| crystal | symmetry | method | calculated bandgap energy [eV] | measured |
|---|---|---|---|---|
| Ruddlesden-Popper strontium orthotitanate | I4/mmm | DFT-HSE06 | 3.52 | band gap = 3.33 eV (Ruddlesden-Popper n=1 layered perovskite, tetragonal, powder, UV-Vis diffuse reflectance) |
| Li5Ca3Ag2 | P4/mbm | DFT-r2SCAN | 0.00 | - |
| Ga2GeS | I-42d | r2SCAN+rVV10 | 1.26 | - |
| Ca5Ta4O15 | P-3c1 | DFT-HSE06 | 5.30 | - |
| Cu2ZnSiSeS3 | Cm | DD-RSH-CAM with spin-orbit coupling | 2.81 | - |
| Ca2AlTaO6 | P21/c | DFT-HSE06 | 5.88 | - |
| Ga2Ge2O7 | C2/c | DFT-HSE06 | 4.79 | - |
| Tl6TeS2 | P31m | DD-r2SCANH with spin-orbit coupling | 1.06 | - |
| Mg2Ga2Te5 | P-3m1 | rev-vdW-DF2 | 0.00 | - |
| Ba2ZnS3 | Pnma | DD-r2SCANH with spin-orbit coupling | 3.52 | band gap = 3.18 eV (powder, optical absorption spectrum) |
| Ca3AgZn | P21/m | revTPSS | 0.00 | - |
| Cu2HgSiS4 | I-42m | DFT-HSE06 | 1.59 | - |
| ordered In0.5Ga0.5As0.5P0.5 | R3m | DFT-HSE06 | 0.65 | - |
| monoclinic yttrium oxytungstate | - | DD-RSH-CAM with spin-orbit coupling | 5.95 | - |
| SrC4O4 | I4/mcm | DFT-HSE06 | 3.90 | - |
| VIr5 | P4/mmm | DFT-r2SCAN | 0.00 | - |